| formula | space group | case | measured | method | result |
|---|---|---|---|---|---|
| CaAgTeBr | R-3m | cell parameters taken from CaAgTeI | - | rev-vdW-DF2 | computed min. direct gap 1.633 eV |
| Mg2Cd3S2Te3 | R3m | - | - | evGW@r2SCAN | computed min. direct gap 1.760 eV |
| ordered Hg0.25Zn0.75S | P3m1 | biaxial ε∥ = -2%, (0001) plane | - | GLLB-SC | computed min. direct gap 1.771 eV |
| Sn2SiGeO8 | Pmma | - | - | r²SCAN | computed min. direct gap 2.300 eV |
| CuAu-ordered GaP0.5As0.5 | - | - | GaP0.5As0.5 (alloy, F-43m): smallest direct gap = 2.04 eV (polycrystal, 1e+17 carriers per cm³, 300 K, electroreflectance) | r²SCAN | computed min. direct gap 1.553 eV |
| C5FeS5 | C2/c | at 2 GPa | - | HSE12 | computed min. direct gap 2.902 eV; hole effective mass (harmonic mean over directions) 1.314 m_e |
| AgHgPS4 | I-4 | - | AgHgPS4 (Pc): band gap = 2.63 eV (optical band gap) | HSE06 | computed min. direct gap 2.885 eV; hole effective mass (harmonic mean over directions) 0.665 m_e |
| CdZrSi2O7 | C2 | - | - | HSE06 | computed min. direct gap 5.652 eV; hole effective mass (harmonic mean over directions) 1.959 m_e |
| CFN | I4mm | at 4 GPa | - | HLE17 | computed min. direct gap 7.417 eV |
| Ag2PbMo2O8 | R-3m | - | - | AM05 | computed min. direct gap 2.582 eV |
| BaLiBi | P63/mmc | strained +5.4% in shear between [0001] and [1-100] | - | GW (G0W0 from HSE06) | computed min. direct gap 1.321 eV |
| YTaN2O | P4mm | - | YTaN2O (alloy, Pnma): band gap = 2.1 eV (diffuse reflectance) | LDA | computed min. direct gap 1.522 eV |